DFT results

SiP [C2/m]; LAK; calculated lowest direct bandgap: 1.608 eV [measured: SiP (Cmc21): band gap = 1.71 eV]